{"compound": "MnNi", "space_group": "Cmmm", "experiment": "MnNi (P4/mmm): volume = 11.89 Å³/atom (diffraction)", "method": "PBEsol", "remark": "doubtful", "volume [Å³/atom]": 11}
{"compound": "trigonal Zn6Se5Te", "space_group": "P-3m1, #164", "method": "MN12-SX", "computed band gap [eV]": 0.0}
{"compound": "orthorhombic LaMoN3", "space_group": "Ama2, #40", "system": "keeping the YMoN3 lattice", "method": "HSE06", "computed direct band gap [eV]": 2.284, "median photon energy of the optical transitions [eV]": 6.157}
{"compound": "Ag4Zn2TiGeTe8", "space_group": "C2", "method": "r2SCAN", "remark": "doubtful", "harmonic mean of the directional hole effective masses [m_e]": 0.557}
{"compound": "cubic Cs3SF", "space_group": "Pm-3m, #221", "system": "keeping the Rb3SF lattice", "method": "WC", "computed band gap [eV]": 2.5}
{"compound": "rhombohedral Sr2AsI", "space_group": "R-3m, #166", "method": "r2SCAN", "c13 [GPa]": 16.63, "c33 [GPa]": 44.08, "c44 [GPa]": 17.26, "Poisson's ratio (Voigt–Reuss–Hill average)": 0.238, "polycrystalline longitudinal elastic wave velocity vl [km s⁻¹]": 3.522, "shear sound speed (polycrystalline) [km s⁻¹]": 2.066}
{"compound": "tetragonal tantalum dioxide", "space_group": "I41/a, #88", "experiment": "a = 13.32, c = 6.12 Å (diffraction); TaO2 (P42/mnm): density = 9950 kg/m³", "method": "HSE06", "lattice parameter a [Å]": 13.76, "cell length c [Å]": 5.916, "mass density [g cm⁻³]": 10.10, "mean nearest-neighbour (NN) spacing [Å]": 1.973, "smallest first-neighbour distance of tantalum [Å]": 1.948, "longest Ta–X distance (X = first-shell neighbor) [Å]": 2.142}
{"compound": "tetragonal Rb3MnCl5", "space_group": "I4/mcm, #140", "system": "keeping the Cs3MnCl5 lattice", "method": "r2SCAN", "arithmetic mean of the Voigt and Reuss shear moduli [GPa]": 4.58, "E_Hill [GPa]": 11.35, "c11 [GPa]": 11.43, "c12 [GPa]": 3.51, "c13 [GPa]": 5.64, "c33 [GPa]": 14.10}
{"compound": "Na2FeH4", "space_group": "I4/mmm", "method": "rMS-RPBEl", "remark": "doubtful: the cell isn't fully relaxed", "computed band gap [eV]": 0.9}
{"compound": "monoclinic sulfur", "space_group": "P21/c, #14", "system": "uniaxially strained by -3.6% along [001]", "experiment": "unstrained S (native sulfur, Fddd): band gap = 2.6 eV (approximate)", "method": "LDA", "remark": "doubtful: the k-points may have missed a band edge, or a crossing of bands", "computed band gap [eV]": 2.4}
{"compound": "W2Ru5Cu", "space_group": "Amm2", "method": "r2SCAN", "volume [Å³/atom]": 14}
{"compound": "orthorhombic Au3NbTe4", "space_group": "Imm2, #44", "method": "r2SCAN", "computed band gap [eV]": 0.0}
{"compound": "Zr8FeCoZn2", "space_group": "I4/mmm", "method": "PBEsol+DMFT", "largest screened d-shell local moment in the paramagnetic phase [μB]": 0.582, "max. instantaneous d moment [μB]": 1.772, "ratio of the quasiparticle effective mass to the band mass": 1.483}
{"compound": "cubic ZrCoCu4", "space_group": "F-43m, #216", "method": "r2SCAN", "computed band gap [eV]": 0.0}
{"compound": "orthorhombic ordered YAs0.25P0.5Sb0.25", "space_group": "Imma, #74", "system": "Imma configuration, 62% heteroatomic pairs", "method": "r2SCAN", "energy difference ΔE with respect to the Cmmm ordered configuration [meV/atom]": 19.20}
{"compound": "NiCo5Al4", "space_group": "P4/mmm", "system": "at 5 GPa", "method": "r2SCAN", "electronic DOS in a window of about ±0.2 eV centered on the Fermi energy [states/eV per atom]": 0.462, "spin polarization near the Fermi level [%]": -43.84, "maximum spin magnetic moment on a single atom [μB]": 1.250}
{"compound": "R-Nb2O5", "space_group": "C2/m", "system": "-1% biaxial strain in the (010) plane", "method": "r2SCAN", "harmonic mean of the directional hole effective masses [m_e]": 1.899, "strain-induced change in total energy [meV/atom]": 2.837, "average in-plane normal stress (+ tensile, − compressive) [GPa]": -3.017}
{"compound": "rhombohedral Pd3TeSe5", "space_group": "R3, #146", "system": "keeping the Pt3TeSe5 lattice", "method": "HSE06+D3(BJ)", "computed band gap [eV]": 0.0}
{"compound": "Hf2CSe MAX phase", "method": "PET-MAD-S 1.6 (machine-learned potential)", "bulk elastic modulus [GPa]": 154}
{"compound": "orthorhombic carbon diselenide", "space_group": "Pbcn, #60", "system": "at a pressure of 4 GPa", "method": "SCAN", "remark": "doubtful: it includes the strain energy of another functional's geometry", "enthalpy relative to the P42/mnm phase [meV/atom]": -21.03}
{"compound": "VAu2", "space_group": "P6/mmm", "experiment": "VAu2 (Cmcm): volume = 15.93 Å³/atom (diffraction)", "method": "optB86b-vdW", "remark": "not the ground state; doubtful", "volume [Å³/atom]": 16}
{"compound": "Ru2IrCo3Ni2", "space_group": "Pmmm", "system": "-0.75% biaxial strain in the (001) plane", "method": "LDA", "net spin moment [μ_B/atom]": 0.6}
{"compound": "triclinic GaSe2", "space_group": "P1, #1", "method": "DD-r²SCANH", "computed band gap [eV]": 1.5}
{"compound": "tetragonal CHN", "space_group": "I4mm, #107", "system": "at a pressure of 2 GPa", "method": "LDA", "lowest Γ-point phonon frequency excluding acoustic modes (imaginary reported as negative) [cm⁻¹]": 306.1}